Calculated properties

At the GGA-PBE level, Ta$_7$V$_2$O$_9$ in C2, No. 5 shows a density of 11.46 g/cm³, an energy above competing phases of 36 meV/atom, a cohesive energy of 7.29 eV/atom and a states at Fermi level of 0.46 per eV per atom.
According to r2SCAN+rVV10, Li$_2$MnBr$_6$ in R-3, No. 148 has a density of 4.15 g/cm³, an energy above competing phases of -16 meV/atom and a cohesive energy of 2.93 eV/atom.
According to r²SCAN, PmAu$_5$Zn in P4$_2$/mmc, No. 131 has a density of 14.83 g/cm³ and a states at Fermi level of 0.363 per eV per atom.
According to r2SCAN+U fit to orders, alpha-Fe$_2$O$_3$ in R-3c, No. 167 (transition: Néel) has a mean-field Néel temperature by the fit to orders of 1023 K, a Curie-Weiss temperature by the fit to orders of -1040 K, a magnon bandwidth by the fit to orders of 110 meV and a magnon speed by the fit to orders of 33.3 km/s. In the lab, it shows a Curie-Weiss temperature of -2000 K (hematite).
According to r²SCAN, CaMoN2 in P-6m2 (no spin) has a formation energy of -1.06 eV/atom.
According to r2SCAN+U, KCoIO$_6$ in Ama2, No. 40 has a volume of 14.4 Å³/atom.
At the r²SCAN level, BaSrSi in Pnma, No. 62 shows a formation energy of -0.47 eV/atom.
At the r2SCANh level, Ba$_4$Cu$_3$ScO$_8$ in I4/mmm, No. 139 shows a formation energy of -2.33 eV/atom.
At the r²SCAN level, Hf$_3$Ni$_4$Si$_4$ in Immm, No. 71 shows a net magnetic moment of 0.00 μB/atom.
According to r²SCAN, La$_2$Fe$_5$Ni$_{12}$ in R-3m, No. 166 has a density of 8.30 g/cm³, an energy above competing phases of 31 meV/atom, a cohesive energy of 4.73 eV/atom and a states at Fermi level of 0.71 per eV per atom.
At the r²SCAN level, MgZr$_2$Si$_2$ in P4/mbm, No. 127 shows a volume of 18.2 Å³/atom.
At the r2SCAN+U level, NiCoAlO$_4$ in Imma, No. 74 shows a volume of 9.3 Å³/atom.
According to r2SCAN+U, La2ZnNiO5 in Ima2 has a largest atomic moment of 1.62 μB, a magnetisation of 0.00 T and a lead of parallel spins over the best other order of -111.4 meV per magnetic atom.
At the r²SCAN level, MoO3 in Pm-3m shows a theoretical band gap of 0.19 eV. Experiment gives MoO3 (Pnma) a band gap of 2.9 eV.
According to r2SCAN+rVV10, SnI$_4$ in P-43m, No. 215 (remark: the crystal is unstable) has an energy to give off solid I of 0.15 eV per I atom.
At the r²SCAN level, Pb$_2$BiVO$_6$ in Cmc2$_1$, No. 36 shows a volume of 16.5 Å³/atom. Experiment gives Pb2BiVO6 (Pc) a volume of 16.36 Å³/atom (diffraction).
At the r²SCAN level, CuVS$_2$ in P6$_3$mc, No. 186 (spin polarization neglected) shows a formation energy of -0.81 eV/atom.
At the HSE06+D3 level, Bi$_2$ZnTiO$_6$ in P4mm, No. 99 shows a formation energy of -1.82 eV/atom.
At the GGA-PBE level, perovskite ScVO$_3$ shows a volume of 10.3 Å³/atom.
At the r²SCAN level, ScNbIn$_2$ in P4/mmm, No. 123 shows a formation energy of -0.24 eV/atom.
According to r²SCAN, LuY$_2$Mg$_3$Cu$_3$ in Amm2, No. 38 has a formation energy of -0.20 eV/atom.
According to r²SCAN, Fe$_2$BS in P6$_3$/mmc, No. 194 has a net magnetic moment of 0.00 μB/atom.
According to r2SCAN+U, FeAl$_3$O$_6$ in Pc, No. 7 has a density of 4.34 g/cm³ and an energy above competing phases of 26 meV/atom.
At the r²SCAN level, Ta$_2$ReB$_2$ in P4/mbm, No. 127 shows a volume of 11.9 Å³/atom.